Mo2C (Pbcn) | HSE06 | lattice constant a 4.691 Å | lattice constant b 6.000 Å | lattice constant c 5.183 Å [experimental value: a = 4.731 Å (powder XRD, on the paper's own axes)]
Mg7Si4O14(OH)2 (C2) | r2SCAN+rVV10 | lattice constant a 10.162 Å | lattice constant b 11.569 Å | lattice constant c 5.656 Å | cell angle β 126.41 degrees
melilite-type Sr2CdGe2OS6 | PBE0 | volume 24 Å³/atom
InF3 (R-3c) | r2SCAN+rVV10 | formation energy -2.8 eV/atom [experimental value: formation enthalpy = -1189 kJ/mol]
Eu (Im-3m) | RPBE | longitudinal speed of sound 2.03 km/s | transverse speed of sound 1.20 km/s | Debye temperature 106 K [experimental value: Eu (phase not stated): Debye temperature = 118 K (from elastic constants, at 0 K)]
chalcopyrite AgGaS2 (I-42d) | r2SCAN | volume 22 Å³/atom [experimental value: volume = 21.15 Å³/atom (diffraction)]
wüstite (FeO) | BLYP | volume 10 Å³/atom [experimental value: volume = 10.12 Å³/atom (298 K, diffraction)]
Ga4SnSe7 (Pc) | r2SCAN+D3 (remark: D3 may have made this false) | calculated least direct gap 2.24 eV [experimental value: band gap = 2.55 eV (monoclinic, single crystal)]
TlGaTe2 (I4/mcm) | optB88-vdW | volume 32 Å³/atom [experimental value: volume = 30.48 Å³/atom (diffraction)]
vacancy-ordered double perovskite Cs2TeBr6 (Fm-3m) | rVV10 | formation energy -1.1 eV/atom
marcasite FeTe2 (Pnnm) | revPBE+D3 | spin moment of Fe 0.00 μB
InVO4-III | rVV10, Reuss's bound, as under hydrostatic pressure | bulk modulus 71 GPa [experimental value: bulk modulus = 69 GPa (CrVO4-type)]
Ba2EuSbO6 (Fm-3m) | r2SCANh | formation energy -2.8 eV/atom
fluorite-type SrCl2 | LDA | lattice constant a 6.801 Å [experimental value: a = 6.99 Å (CaF2 type)]
Ba3Dy2P4S16 (Pbcn) | RPBE | volume 28 Å³/atom [experimental value: volume = 24.72 Å³/atom (293 K, diffraction)]
Ti3GeC2 MAX phase | r2SCAN, harmonic (remark: the same as without the splitting, since it is a metal in r²SCAN) | highest phonon at Γ with LO-TO splitting 675 cm⁻¹
Cs2KMnF6 (Fm-3m) | revPBE | lattice constant a 9.421 Å [experimental value: a = 9.067 Å (single crystal, single-crystal X-ray diffraction)]
Cs2Sb (Pnma) | vdW-DF3-opt2 | volume 47 Å³/atom [experimental value: volume = 46.27 Å³/atom (diffraction)]
naquite (FeSi) | r2SCAN+D3 | elastic constant C33 468 GPa | elastic constant C44 186 GPa | elastic constant C66 186 GPa [experimental value: C44 = 125.2 GPa (single crystal, 300 K)]
rhombohedral CrBr3 | PBEsol | volume 27 Å³/atom [experimental value: volume = 25.74 Å³/atom (diffraction)]
dimorphite (As4S3) | LDA | isotropic shear modulus 8.52 GPa | isotropic Young's modulus 21.5 GPa | isotropic Poisson's ratio 0.261 | elastic constant C11 25.9 GPa | elastic constant C12 10.0 GPa | elastic constant C13 11.3 GPa
IrSi3 (P6_3mc) | vdW-DF-cx | magnetic moment 0.0 μB/atom
CaCu5-type LaNi5 | BLYP | magnetic moment 0.2 μB/atom
pyrochlore Y2Ti2O7 | LDA (remark: the highest polar mode's) | TO phonon at Γ 543 cm⁻¹